Calculated properties

rhombohedral NbTa4C5 [R-3m, #166], B at the C position (B_C) (site 2 of 3), doped with 20% boron | DFT-r2SCAN | density of states within about 0.4 eV of the Fermi level 0.305 states/eV per atom
trigonal W4S7Se [P3m1, #156], Cl at the S position (Cl_S) (site 1 of 7), substituted fraction x = 1/28 | DFT-PBE (remark: doubtful: it includes the strain energy of another functional's geometry) | substitution energy 1.67 eV
orthorhombic CdLi2GeO4 [C222_1, #20] | HSE06@PBE | calculated band gap 3.96 eV
orthorhombic MoTa [Cmmm, #65], (100)-oriented surface, 11.3 Å thick film | DFT-PBEsol (remark: doubtful: it includes the strain energy of another functional's geometry) | surface energy 3.54 J/m2
PtPdTe2S2 [Pm] | r²SCAN+D3(BJ) (remark: doubtful: the cell's symmetry or starting geometry may have kept it from a lower structure) | lattice constant a 4.851 Å | lattice constant b 3.813 Å | lattice constant c 6.660 Å
orthorhombic LaSbO4 [Pbcn, #60] | DFT-PBEsol | lowest optical phonon at the zone centre (negative if imaginary) 46.42 cm⁻¹
cubic PdAg3 [Pm-3m, #221], neutral Ag vacancy (V_Ag), 32-atom supercell, Ag-rich conditions | DFT-PBEsol (remark: doubtful: it includes the strain energy of another functional's geometry) | formation energy 1.71 eV
PbGeO4 [Cmmm], Bi substituting for Pb, 1 in 4 | rSCAN | calculated gap between filled and empty levels 0.000 eV
trigonal PtS2 [P-3m1, #164], atomically thin sheet, 4 monolayers | DFT-HSE06 | electron affinity 4.84 eV
C14 Mg2Y [P63/mmc], (10-10) surface, 10.4 Å film | DFT-r2SCAN | density of states within about 0.2 eV of the Fermi level 0.980 states/eV per atom
CdIn4As4S [R3m], (11-20) surface, 8.7 Å film | DFT-PBE | ionization potential 5.05 eV
tetragonal Mn2LaGe2 [I4/mmm, #139], (101)-oriented surface, 3.8 Å thick film | DFT-PBEsol | mean distance to the nearest neighbour 2.530 Å | distance between the film's outermost nuclei 2.878 Å | shortest distance between two atoms 2.388 Å
orthorhombic Al4GaP5 [Imm2, #44], (100)-oriented surface, 5.8 Å thick film | DFT-r2SCAN | surface energy 1.08 J/m2
tetragonal GaSb [I-4m2, #119], (100)-oriented surface, 8.3 Å thick film | DFT-PBE | work function 4.46 eV [observed: GaSb (F-43m): work function 4 eV (single crystal, (100) face, p-type)]
epsilon-InSe [P-6m2, #187], atomically thin sheet, 3 monolayers | optB86b-vdW | electron affinity 4.88 eV [observed: InSe (layered, R3m): electron affinity 4.45 eV (few layers)]
tetragonal ZrO2, neutral Zr vacancy (V_Zr), 24-atom supercell | DFT-r2SCAN | net spin moment of the cell 4 μB | largest spin moment on one atom 0.681 μB